DFT results

Calculations on HgCd7S7Se (R3m) (+2% uniaxial deformation along [0001], cell otherwise fixed) with DFT (PBEsol) (remark: doubtful: the gap is so narrow that the bands may be crossed or inverted) yield a computed smallest direct gap of 0.077 eV.

Calculations on epsilon-Bi2O3 (Pccn) (+2% uniaxial strain along [100]) with GW (G0W0@r²SCAN) yield a computed smallest direct gap of 3.247 eV and a median energy of the optical transitions of 7.070 eV. In experiments on unstrained Bi2O3 (β, tetragonal, P-421c), the band gap is 2.58 eV.

Calculations on Pb2Ti4O9F2 (C2/m) (+2% biaxial strain in the (010) plane) with PBE0 yield a computed smallest direct gap of 4.763 eV.

Calculations on magnesium dioxide (Pa-3) with HSE12s yield a computed smallest direct gap of 7.224 eV. In the lab, MgO2 (Pa-3) shows an optical gap of 4.41 eV (nanostructure, UV-Vis absorption).